{"compound": "intermetallic Li3Ag3Sn2", "space_group": "Pmm2", "system": "neutral Sn interstitial (Sn_i), -1% biaxial strain in the (001) plane of the ordered structure, 32-atom supercell, referenced to the pure elements", "method": "PET-OMAD-S (machine-learned potential)", "defect formation energy [eV]": 1.71}
{"compound": "cubic perovskite KMnF3", "space_group": "Pm-3m", "system": "Ni substituting for Mn, 1 in 8", "method": "PBEsol", "cell length a [Å]": 4.138, "mean dopant–neighbour distance over the 6 closest atoms [Å]": 2.043, "change in average atomic volume [%]": -1.874}
{"compound": "intermetallic AgCd", "system": "(11-20)-cut slab, thickness ≈ 8 Å", "method": "PBEsol", "cell length a [Å]": 4.673, "b [Å]": 5.202, "mean NN distance [Å]": 2.831, "thickness excluding van der Waals radii [Å]": 6.119}
{"compound": "SnGe2Si2", "space_group": "Cm", "system": "Al incorporated on the Si sublattice (Al_Si) (site 3 of 4), sublattice concentration 1/12", "method": "PBE", "substitution energy [eV]": -0.11}
{"compound": "tantalum molybdenum nitride TaMoN2", "space_group": "P-6m2", "system": "Nb incorporated on the Ta sublattice (Nb_Ta), sublattice concentration 1/9", "method": "PET-OMat-S (machine-learned potential)", "substitution energy [eV]": 0.04}
{"compound": "(1 0 0) intermetallic PtNiAl2 surface", "space_group": "I4/mmm", "system": "film thickness 4.1 Å", "method": "LDA", "computed electronic band gap [eV]": 0.00}
{"compound": "(11-20) In4As3Sb surface", "space_group": "P3m1", "system": "film thickness 8.9 Å", "method": "PBE+D3(BJ)", "computed lowest direct band-gap energy E_dir [eV]": 1.015}
{"compound": "rock-salt NaBr", "space_group": "Fm-3m", "method": "HSE06@PBE", "computed electronic band gap [eV]": 5.31, "experiment": "band gap = 7.5 eV (NaCl structure)"}
{"compound": "intermetallic PdBi", "space_group": "P6_3/mmc", "system": "Pb incorporated on the Bi sublattice (Pb_Bi), sublattice concentration 1/16", "method": "PBE", "cell length a [Å]": 4.331, "unit cell dimension c [Å]": 5.718, "mean dopant–neighbour distance over the 6 closest atoms [Å]": 2.891, "change in average atomic volume [%]": -0.106}
{"compound": "Cd3ZnSe3Te", "space_group": "P3m1", "system": "Cl incorporated on the Te sublattice (Cl_Te), sublattice concentration 1/4", "method": "PBEsol", "cell length a [Å]": 4.301, "unit cell dimension c [Å]": 14.10, "mean dopant–neighbour distance over the 4 closest atoms [Å]": 2.715, "change in average atomic volume [%]": 0.238}
{"compound": "(0 1 0) IrPtGeSi surface", "space_group": "Pmc2_1", "system": "film thickness 18.2 Å", "method": "MACE-MPA-0 (machine-learned potential)", "surface energy γ [J/m²]": 1.75}
{"compound": "hafnium titanium oxide HfTi3O8", "space_group": "Amm2", "method": "rev-vdW-DF2+U", "computed largest E_g near the Fermi energy [eV]": 3.296, "computed highest occupied to lowest unoccupied eigenvalue gap [eV]": 3.296}
{"compound": "strontium hydride bromide", "space_group": "P4/nmm", "method": "PET-OMAD-S (machine-learned potential)", "ΔH_f [eV atom⁻¹]": -1.51}
{"compound": "indium gallium aluminum nitride InGa5Al2N8", "space_group": "I-4m2", "system": "neutral Li interstitial (Li_i), supercell of 32 atoms", "method": "LDA", "computed largest E_g near the Fermi energy [eV]": 1.887, "computed highest occupied to lowest unoccupied eigenvalue gap [eV]": 0.000}
{"compound": "Ba2Si", "space_group": "Fm-3m", "system": "(111) surface, 9.3 Å film", "method": "HSE06", "computed lowest direct band-gap energy E_dir [eV]": 0.883}
{"compound": "3R-molybdenum(IV) sulfide", "system": "two-dimensional (2D) nanosheet, 2 monolayers", "method": "LDA", "remark": "doubtful", "CBM effective mass [m₀]": 0.76}
{"compound": "cadmium orthostannate", "system": "(010)-cut slab, thickness ≈ 10 Å", "method": "SCAN", "ionization energy [eV]": 6.16}
{"compound": "MnP-type PdSi", "space_group": "Pnma", "system": "(001) surface, 9.1 Å film", "method": "PBE", "remark": "doubtful: it includes the strain energy of another functional's geometry", "surface energy γ [J/m²]": 1.52}
{"compound": "ScInN2", "space_group": "R-3m", "method": "PBEsol", "volume per atom [A^3/atom]": 11.8}
{"compound": "intermetallic Hf3Zr", "space_group": "Pmm2", "method": "PBEsol", "DOS within ~0.4 eV of E_F [states/eV per atom]": 0.938}
{"compound": "(1 1 0) intermetallic Ti2CoAl3 surface", "space_group": "P4mm", "system": "film thickness 6.1 Å", "method": "PBEsol", "DOS within ~0.2 eV of E_F [states/eV per atom]": 1.071}
{"compound": "In6TeS5", "system": "two-dimensional (2D) nanosheet", "method": "PBEsol", "computed electronic band gap [eV]": 1.86}
{"compound": "LaB6", "space_group": "Pm-3m", "method": "r2SCAN", "volume per atom [A^3/atom]": 10.2, "experiment": "volume = 10.26 Å³/atom (diffraction)"}
{"compound": "NbN", "space_group": "Amm2", "system": "neutral N vacancy, under -0.75% of biaxial strain in the (11-20) plane, 32-atom cell", "method": "PBE", "average outward displacement of the defect's nearest neighbors [Å]": 0.010, "maximum change in position of a host atom [Å]": 0.016}
{"compound": "titanium palladium silicide TiPdSi2", "space_group": "Pmn2_1", "system": "(1 0 0) surface, film thickness 7.8 Å", "method": "LDA", "remark": "doubtful: it includes the strain energy of another functional's geometry", "surface energy γ [J/m²]": 1.48}
{"compound": "(10-10) delafossite copper indium oxide surface", "space_group": "R-3m", "system": "film thickness 5.7 Å", "method": "LDA", "remark": "doubtful: it includes the strain energy of another functional's geometry", "surface energy γ [J/m²]": 1.49}
{"compound": "In4AlAs5", "space_group": "Cm", "method": "PET-OMat-S (machine-learned potential)", "lowest zone-center optical phonon frequency (negative if imaginary) [1/cm]": 49.22}
{"compound": "wurtzite InN", "space_group": "P63mc", "system": "(11-20) surface, 5.4 Å film", "method": "PBE", "electron affinity χ [eV]": 4.82, "experiment": "InN (P63mc): electron affinity = 5.8 eV (approximate)"}
{"compound": "L12 Fe3Ni", "space_group": "Pm-3m", "method": "PBEsol", "K_0 [GPa]": 179}
{"compound": "niobium disulphide", "space_group": "P6_3/mmc", "system": "Ta incorporated on the Nb sublattice (Ta_Nb), sublattice concentration 1/8", "method": "vdW-DF", "remark": "doubtful: it includes the strain energy of another functional's geometry", "substitution energy [eV]": -0.04}
{"compound": "hafnium zirconate", "space_group": "P2_1/m", "system": "N incorporated on the O sublattice (N_O) (site 4 of 4), with 12.5% nitrogen", "method": "PBEsol", "computed largest E_g near the Fermi energy [eV]": 2.417, "computed highest occupied to lowest unoccupied eigenvalue gap [eV]": 0.266}
{"compound": "BiScSb2Se2Te4", "system": "two-dimensional (2D) nanosheet", "method": "PBE", "mean NN distance [Å]": 2.852, "thickness excluding van der Waals radii [Å]": 7.142, "cell length a [Å]": 4.190, "b [Å]": 7.401, "avg. distance from Sb to its 6 NNs [Å]": 3.080, "avg. distance from Sc to its 6 NNs [Å]": 2.887}